Calculated properties

| crystal | space group | case | functional | remark | result | experiment |
|---|---|---|---|---|---|---|
| cubic strontium zirconium trioxide | - | - | rigid-ion Morse (force field) | - | total energy with respect to the Pnma structure 20.89 meV/atom | - |
| CdCo₄HgO₈ | F-43m, no. 216 | - | revPBE | - | calculated minimum direct energy gap 0.591 eV | - |
| CoPt | R-3m, no. 166 | external pressure of 4 GPa | WC | - | electronic DOS in a window of about ±0.2 eV centered on the Fermi energy 1.000 states/eV per atom; mean Fermi speed 4.142 10⁵ m/s; spin polarization P close to the Fermi level -62.76 %; largest on-site spin moment 1.865 Bohr magnetons | CoPt (CuAuI type, P4/mmm) at ambient pressure: ordered moment = 1.6 μB (for Co, ordered) |
| BrGe₂P | - | nanosheet, uniaxially strained by +2.4% along a shortest lattice vector | HSE06@PBE | - | VBM depth below vacuum 5.79 eV | - |
| InS | C2/m | +1% biaxial strain in the (001) plane, other dimensions held | r2SCAN0 | - | calculated E_gap 2.26 eV | unstrained InS (β, orthorhombic, Pnnm): band gap = 2.07 eV (indirect) |
| AgInTi₂ | P4mm, no. 99 | -1% [100] uniaxial strain | PET-OMat-S (machine-learned potential) | - | cell volume per atom 18.5 Å³/atom | - |
| Al₃GaO₆ | Cm, no. 8 | - | HSE06@PBE | - | calculated minimum direct energy gap 5.544 eV | Al3GaO6 (alloy, R-3c): band gap = 7.88 eV (film, XPS energy-loss onset) |
| IrO₄Ru | P2₁/c, no. 14 | -4.5% biaxial strain parallel to (001), zero out-of-plane strain | vdW-DF | - | calculated E_gap 0.00 eV | - |
| aluminium (Al) | - | - | CHGNet 0.3.0 (machine-learned potential) | - | longitudinal acoustic velocity (polycrystalline average) 4.841 km/s; polycrystalline shear wave velocity 1.857 km/s; Debye temperature derived from elastic moduli 246.2 K | longitudinal speed of sound = 6420 m/s, or 6.42 km/s (298 K, rolled), transverse speed of sound = 3.04 km/s (polycrystal, 295 K), Debye temperature = 398 K (calorimetric, fitted to heat capacity curve) |
| BrGe₂PZr₂ | P4mm, no. 99 | - | PET-MAD-S 1.6 (machine-learned potential) | - | cell volume per atom 19.0 Å³/atom | - |
| AsGa₂P | P3m1, no. 156 | (10-10)-plane biaxial strain: -3% | PBE | without LO-TO splitting | top zone-centre optical mode 369 cm⁻¹ | - |
| Cu | Fm-3m | at 9 GPa | PBEsol | - | length of lattice vector a 3.509 Å; ρ 9.766 g/cc; average nearest-neighbour interatomic distance 2.482 Å; shortest Cu–neighbor distance in the first coordination shell 2.482 Å; first-shell Cu bond distance (max.) 2.482 Å; ΔV/V -4.696 % | Cu (Fm-3m) at ambient pressure: density = 8960 kg/m³ (at STP); Cu (cubic, Fm-3m) at ambient pressure: a = 3.61 Å |
| α-trisilicon tetranitride | - | +1.5% biaxial strain parallel to (0001), zero out-of-plane strain | PBE | - | average nearest-neighbour interatomic distance 1.754 Å; shortest N–neighbor distance in the first coordination shell 1.747 Å; first-shell N bond distance (max.) 1.774 Å | - |
| CoAu2Cu | C2/m | - | EAM (force field) | - | minimum optical phonon frequency ω_min at the Γ point (imaginary modes negative) 86.28 cm⁻¹ | - |
| Al₅Ni | C2/m, no. 12 | -4.5% [100] uniaxial strain | PBEsol | - | electronic DOS in a window of about ±0.2 eV centered on the Fermi energy 0.345 states/eV per atom | - |
| Hg₂STe | P3m1, no. 156 | (0001)-plane biaxial strain: +1% | PET-OMat-S (machine-learned potential) | - | strain energy Es 1.293 meV/atom; average of the two in-plane principal stresses (tension taken as positive) 0.648 GPa | - |
| Ba₂CoMoO₆ | Fm-3m, no. 225 | (001)-plane biaxial strain: -1% | r2SCAN | - | largest on-site spin moment 2.686 Bohr magnetons; spin polarization P close to the Fermi level -100 % | unstrained Ba2CoMoO6 (Fm-3m): ordered moment = 2 μB (for Co, 4 K, neutron diffraction) |
| wurtzite aluminium antimonide | - | (0001)-plane biaxial strain: -1.5% | PBEsol | without LO-TO splitting | top zone-centre optical mode 325 cm⁻¹ | unstrained AlSb (F-43m): highest zone-centre phonon = 319 cm⁻¹ (infrared reststrahlen reflectivity) |
| C₂CrTa | R-3m, no. 166 | ISPIN = 1 | LDA | doubtful | electronic DOS in a window of about ±0.4 eV centered on the Fermi energy 0.741 states/eV per atom | - |
| PIN (Pb₂InNbO₆) | Amm2, no. 38 | - | PBE | - | length of lattice vector a 8.151 Å; b lattice parameter 6.019 Å; cell length c 6.165 Å; ρ 7.885 g/cc; average nearest-neighbour interatomic distance 2.049 Å; shortest O–neighbor distance in the first coordination shell 1.848 Å | - |
| LaYScAlO6 | R3 | +1.6% biaxial strain in the (10-10) plane | r2SCAN | - | cell volume per atom 12.0 Å³/atom | - |
| hafnium(IV) oxide (HfO₂) | P4₂/nmc, no. 137 | (001)-plane biaxial strain: -1.5% | PBE | - | strain energy Es 9.555 meV/atom; average of the two in-plane principal stresses (tension taken as positive) -8.969 GPa | - |
| Mn₅O₁₂Sb | C2/m, no. 12 | +3.6% biaxial strain parallel to (001), zero out-of-plane strain | PBE+D3(BJ) | - | average nearest-neighbour interatomic distance 1.973 Å; shortest O–neighbor distance in the first coordination shell 1.962 Å; first-shell O bond distance (max.) 2.073 Å | - |
| AsGaIn₂Sb₂ | P3m1, no. 156 | - | PBEsol+D3(BJ) | - | calculated E_gap 0.00 eV | - |